Simulation summary

RuPtNi6Si8 [Pm] by MACE-MPA-0 (machine-learned potential) => lowest optical-branch frequency at the BZ center (negative for an imaginary mode) 76.36 1/cm
InGaBi2 [P3m1] by GGA-PBEsol => volume 34.8 Å³ per atom
W2IrPt [Pmm2], uniaxial [010] strain of +1% by GGA-PBEsol => volume 15.0 Å³ per atom
MgAl2SnO6 [R32], under 12 GPa by SCAN => m_e* 0.38 m₀
Hf2ZrTiO8 [P-42m] by r²SCAN (remark: doubtful) => hole conductivity effective mass (directional harmonic mean) 2.376 m₀
W6Mo [Fmmm], uniaxial [010] strain of +1.5% by GFN1-xTB (tight binding) => volume 17.4 Å³ per atom
Bi5Sb3S12 [Pm] by PET-OMAD-S (machine-learned potential) => bulk modulus B 33 GPa
GaAl2As3 [P3m1], biaxially strained by +1% in the (11-20) plane by HSE06@PBE => calculated direct band gap 1.705 eV
NaSb [P4/mmm] by GGA-PBE => electronic density of states near the Fermi level (within about 0.2 eV) 0.304 states/eV per atom, average Fermi velocity 11.73 10⁵ m/s
Ca3PF3 [Pm-3m] by GGA-PBE (remark: without LO-TO splitting) => maximum zone-center phonon frequency (no LO-TO splitting) 390 1/cm
SiO2 [P6322], +2.4% biaxial strain in the (10-10) plane, other dimensions held by non-SCC DFTB (tight binding) => total energy per atom referenced to zero strain 10.05 meV atom⁻¹, average of the two in-plane principal stresses (tension taken as positive) 4.449 GPa
Si2GeO6 [C2] by rigid-ion Morse (force field) => volume 13.7 Å³ per atom
cubic strontium titanate [Pm-3m] by r²SCAN0 => calculated energy gap 4.50 eV; vs expt.: band gap 3.2 eV (powder, photoelectrochemical photocurrent spectrum)
Ge3Si5 [Cm], under 4 GPa by HSE06@PBE => calculated energy gap 0.82 eV
orthorhombic Ni3Sb, uniaxial [001] strain of -2% by PET-OMAD-S (machine-learned potential) => total energy per atom referenced to zero strain 2.393 meV atom⁻¹, uniaxial normal stress (compression negative) -2.997 GPa
Pb2TiSnO6 [Amm2], under +6.75% shear between [001] and [010] by MS2 (remark: doubtful) => hole conductivity effective mass (directional harmonic mean) 0.731 m₀
TiSiC2 [P3m1] by GGA-PBE (remark: doubtful: it includes the strain energy of another functional's geometry) => E_f -0.15 eV per atom
MnS2 [Pnnm], +1.5% biaxial strain in the (001) plane by GGA-PBE => volume 14.5 Å³ per atom; vs expt.: unstrained MnS2 (Pa-3): volume 18.76 Å³/atom (diffraction)
Nb2CP [P3m1] by GGA-PBE => E_f -0.13 eV per atom
Cd7SSe2Te4 [Cm], +1.6% biaxial strain in the (001) plane by PBE0 => calculated energy gap 1.81 eV
In3Cl2I [P-6m2] by HSE06@PBE => calculated direct band gap 1.653 eV
TaSnS4, freestanding sheet, ε_biax = +1% in plane by GGA-PBEsol => electronic density of states near the Fermi level (within about 0.2 eV) 0.424 states/eV per atom, total energy per atom referenced to zero strain 1.980 meV atom⁻¹, average in-plane stress (tensile positive) 0.806 N/m
TiSiN2O [Cc] by r²SCAN (remark: doubtful) => m_e* 6.12 m₀
WN [P63/mmc] by LDA => electronic density of states near the Fermi level (within about 0.2 eV) 0.313 states/eV per atom